First-principles data

[DFT (PBEsol)] Ca2H3NO6 (P-62m) (remark: doubtful: the cell is unstable against strain in DFT): bulk modulus = 69 GPa
[MACE-MPA-0 (machine-learned potential)] LiFe6Ga4 (R-3m): bulk modulus = 112 GPa
[MACE-MPA-0 (machine-learned potential)] AuInV4Se8 (F-43m, No. 216): bulk modulus = 66 GPa
[PET-OMAD-S (machine-learned potential)] Pt3PdSi4 (Pm, No. 6): bulk modulus = 179 GPa
[PET-OMat-S (machine-learned potential)] tantalum nitride (Fm-3m, No. 225), in the ZrN lattice: bulk modulus = 214 GPa [measured: TaN (P-6m2): bulk modulus 351 GPa (powder, in situ high-pressure X-ray diffraction)]
[EAM (force field)] Fe2CoPdNi4 (C2/m, No. 12): bulk modulus = 150 GPa
[DFT (PBEsol)] MgHgTe2 (P3m1, No. 156): bulk modulus = 39 GPa
[PET-OMat-S (machine-learned potential)] palladium silicide (I4/mmm, No. 139) (remark: doubtful): bulk modulus = 156 GPa
[PET-OMat-S (machine-learned potential)] Ru2PtNi (P-6m2, No. 187): bulk modulus = 263 GPa
[PBE+D3(BJ)] As2SeTe2 (R-3m): bulk modulus = 44 GPa
[PET-MAD-S 1.6 (machine-learned potential)] InBAsSb (Pm): bulk modulus = 70 GPa
[SevenNet-l3i5 (machine-learned potential)] YScIn2N4 (P1): bulk modulus = 165 GPa
[MACE-MPA-0 (machine-learned potential)] Tl2Li2SnS4 (Ibam): bulk modulus = 22 GPa
[DFT (PBEsol)] Ag2AsO3F (C2/c): bulk modulus = 47 GPa
[RPBE] wurtzite CuCl (P63mc): bulk modulus = 38 GPa [measured: CuCl (sphalerite, F-43m): bulk modulus 39.3 GPa]
[RPBE] NiCu2 (Fm-3m, No. 225): bulk modulus = 125 GPa
[PET-OMAD-S (machine-learned potential)] In3Sb2As (I-4m2, No. 119): bulk modulus = 46 GPa
[DFT (r2SCAN)] Sc3SnC (Pm-3m): bulk modulus = 109 GPa
[optB86b-vdW] hcp Ru (P63/mmc): bulk modulus = 335 GPa [measured: bulk modulus 320.8 GPa (hcp)]
[PET-MAD-S 1.6 (machine-learned potential)] SnGeSi4 (C222, No. 21): bulk modulus = 75 GPa
[PET-OMat-S (machine-learned potential)] HfZr2N3 (Immm, No. 71): bulk modulus = 241 GPa
[MACE-MPA-0 (machine-learned potential)] NaLiBi2Hf4O12 (Pm, No. 6): bulk modulus = 138 GPa
[PET-OMat-S (machine-learned potential)] Nb3Ni3SnGeSi2 (Pm): bulk modulus = 149 GPa
[PBE+D3(BJ)] SnPtTe4 (P3m1): bulk modulus = 49 GPa